DFT results

Calculations on an ultrathin sheet of 1T-SnSe₂ in P3̄m1, No. 164 (3 layers) with r²SCAN+rVV10 yield a calculated E_gap of 0.91 eV. In the lab, bulk SnSe2 (1T layered hexagonal (trigonal), P-3m1) shows a band gap of 1.0 eV (optical absorption).
With PW91, we obtain for TaNiAl₂ in I4̄m2, No. 119 a calculated E_gap of 0.00 eV.
Calculations on CdZn4S4Se in R3m with DFT (PBEsol) yield a lowest ω_opt(Γ) (< 0 if imaginary) of 35.46 cm-1.
Calculations on Bi₃Sb₃Se₂STe₆ in Cm, No. 8 with MACE-MPA-0+D3(BJ) (machine-learned potential) yield a G_Hill of 18.34 GPa, a Young's modulus (Voigt–Reuss–Hill average) of 46.85 GPa, a largest normal-mode wavenumber at the simulation cell's Brillouin-zone center of 187.7 cm-1 and a ΔE_mix vs. R3m BiSbSeTe₂ and R3m BiSbSTe₂ of 1.897 meV per atom.
With DFT (r2SCAN), we obtain for neutral Ge on the Si site (Ge_Si) (site 7 of 7) in Si₇Ge in Cm, No. 8 (32-atom cell) a mean outward NN displacement Δr around the defect of 0.032 angstrom and a greatest distance moved by any host atom of 0.039 angstrom.
Calculations on B2 LuAu in Pm-3m with PET-MAD-S 1.6 (machine-learned potential) yield an atomic volume of 21.3 Å³ per atom. Experimentally, it has a volume of 21.35 Å³/atom (diffraction).
With DFT (PBEsol), we obtain for a (112̄0)-oriented surface of CdSiCTe in R3m, No. 160 (3.9 Å film) a calculated E_gap of 1.38 eV.
Calculations on the (11-20) surface of LiAgCl2 in R-3m (5.6 Å film) with DFT (PBEsol) yield a calculated direct band gap of 2.268 eV.
With DFT (PBE), we obtain for a (100)-oriented surface of MnP-type NiSi in Pnma, No. 62 (5.1 Å film) (remark: doubtful: it includes the strain energy of another functional's geometry) a surface energy σ of 2.06 J m⁻².
Calculations on a neutral B interstitial in YB6 in Pm-3m (28-atom cell) with optB88-vdW yield a density of states within about 0.4 eV of the Fermi energy of 0.102 states/eV per atom.
Calculations on Pb substituting for Sc in Sc2InAlN4 in C2/m (1 in 8) with DFT (LDA) (remark: doubtful: the moment doesn't fit the electron count, so bands are partly filled on this k-mesh) yield a total spin magnetic moment of the cell of 0.803 Bohr magnetons and a largest local spin magnetic moment μ_spin of 0.156 Bohr magnetons.
Calculations on a (010)-oriented surface of In₃GaP₂As₂ in Cm, No. 8 (8.3 Å film) with DFT (PBEsol) yield a surface energy σ of 0.61 J m⁻².
With DFT (LDA), we obtain for an ultrathin sheet of CuCl in P4₂/ncm, No. 138 (3 layers) a calculated E_gap of 2.16 eV. Experiment gives bulk CuCl (F-43m) a band gap of 3.4 eV (direct).
Calculations on a neutral Mo interstitial (Moᵢ) in MoNbS₄ in P6̄m2, No. 187 (24-atom cell) with PBE+D3(BJ) yield a greatest distance moved by any host atom of 2.995 angstrom.
With revTPSS, we obtain for P replacing S (P_S) (6-fold site) in a sheet of GeBi₂S₂Te₂ (1 in 8) (remark: doubtful: the moment doesn't fit the electron count, so bands are partly filled on this k-mesh) a total spin magnetic moment of the cell of 0.777 Bohr magnetons and a largest local spin magnetic moment μ_spin of 0.058 Bohr magnetons.
Calculations on Se replacing As (Se_As) in chalcopyrite ZnGeAs₂ (under +3% of biaxial strain in the (001) plane, 1 in 16) with PET-OMat-S (machine-learned potential) yield a substitutional energy of -0.14 eV.